DFT results

| Crystal | Symmetry | Case | Method | Remark | Result | experiment |
|---|---|---|---|---|---|---|
| TaZrHfSe6 | No. 8 | - | optB88-vdW | - | calculated energy gap 0.0 eV | - |
| (101) anti-ThCr2Si2-type BiGd2O2 surface | - | 7.4-Å-thick slab | GGA-PBEsol | - | E_surf 1.0 J/m2 | - |
| cubic perovskite TaSrO3 | - | - | GGA-PBEsol | - | lattice constant a 4.023 angstrom; crystallographic density Dx 8.075 g/cm3; ⟨dNN⟩ 2.178 angstrom; mean bond length at the Ta site for 6-fold coordination 2.011 angstrom | TaSrO3 (Pm-3m): a = 4.05 Å (film, 74 nm, FFT of cross-sectional TEM image) |
| Rh3Hf3SiGe2 | No. 174 | - | r2SCAN meta-GGA | - | electronic density of states near the Fermi level (within about 0.4 eV) 0.498 states/eV per atom | - |
| Pb2ZrTiO6 | P4/mmm | - | r2SCAN meta-GGA | - | directional harmonic mean hole mass ⟨1/mh*⟩⁻¹ 0.463 m_0 | - |
| VBC | No. 187 | - | DFT-LDA | - | lattice constant a 2.755 angstrom; cell length c 3.338 angstrom | - |
| (11-20) ordered AlP0.5As0.5 surface | No. 160 | 6.0-Å-thick slab | DFT-LDA | - | electron affinity χ 5.3 eV | - |
| Pd | Fm-3m | (001) surface, 17.4 Å film | GGA-PBEsol | - | E_surf 1.9 J/m2 | Pd (fcc, Fm-3m): mean surface energy = 2.1 J/m² |
| HgGeSb2 | No. 160 | substitutional silicon on the antimony site (next to 3 Ge and 1 Hg), 25% Si substitution | GGA-PBE | - | electronic density of states near the Fermi level (within about 0.4 eV) 0.331 states/eV per atom | - |
| Cd3Sc | No. 194 | substitutional tungsten on the scandium site, on 1 of 6 sublattice sites | GGA-PBE | doubtful: it includes the strain energy of another functional's geometry | energy of substitution 3.5 eV | - |
| Ti3CN2 | No. 164 | - | PET-MAD-S 1.6 (machine-learned potential) | without LO-TO splitting | highest phonon wavenumber at q = 0 (without LO–TO splitting) 609 cm⁻¹ | - |
| ordered Sb2Se1.5Te1.5 | No. 12 | - | SevenNet-0 (machine-learned potential) | - | volume 32 Å³ per atom | - |
| (100) InFe2Sb surface | No. 4 | 10.0-Å-thick slab | GGA-PBEsol | - | work function Φ 4.4 eV | - |
| Ga4N2PAs | No. 156 | neutral missing gallium atom (next to 3 N), 32-site supercell | GGA-PBE | - | electronic density of states near the Fermi level (within about 0.4 eV) 0.231 states/eV per atom | - |
| tetragonal barium peroxide | - | substitutional calcium on the barium site, on 1 of 8 sublattice sites | vdW-DF-cx | doubtful: it includes the strain energy of another functional's geometry | energy of substitution 0.2 eV | - |
| BiSb3Te6 | Cm | neutral Te vacancy (site 5 of 6), 30-atom cell, from the pure elements | PET-OMAD-S+D3(BJ) (machine-learned potential) | - | ΔEf 1.5 eV | - |
| Al12Pt3Cu | No. 229 | - | DFT-LDA | - | electronic density of states near the Fermi level (within about 0.4 eV) 0.391 states/eV per atom | - |
| (110) SnTiS4 surface | No. 74 | 10.0-Å-thick slab | GGA-PBEsol | - | ionization potential (IP) 6.2 eV | - |
| anduoite (ruthenium diarsenide) | - | substitutional iridium on the ruthenium site, on 1 of 8 sublattice sites | GGA-PBE | - | lattice constant a 5.488 angstrom; lattice parameter b 6.234 angstrom; cell length c 3.024 angstrom; average bond length at the dopant site (6 nearest neighbors) 2.509 angstrom; relative variation of the volume per atom 0.421 % | - |
| YSbO4 | No. 13 | - | MACE-MPA-0+D3(BJ) (machine-learned potential) | - | K0 120 GPa | - |
| CaPtSi3 | I4mm | Sr substituting for Ca, 1 in 5 | r2SCAN meta-GGA | - | lattice constant a 4.248 angstrom; cell length c 9.856 angstrom; average bond length at the dopant site (17 nearest neighbors) 3.277 angstrom; relative variation of the volume per atom 1.079 % | - |
| (100) CuH2 surface | No. 136 | 6.3-Å-thick slab | DFT-LDA | - | work function Φ 5.4 eV | - |
| KNaSbNbO6 | F-43m | - | r2SCAN meta-GGA | - | lattice constant a 7.903 angstrom | - |
| CoTe2 | Pnnm | (010) surface, 12.4 Å film | GGA-PBEsol | - | work function Φ 4.8 eV | - |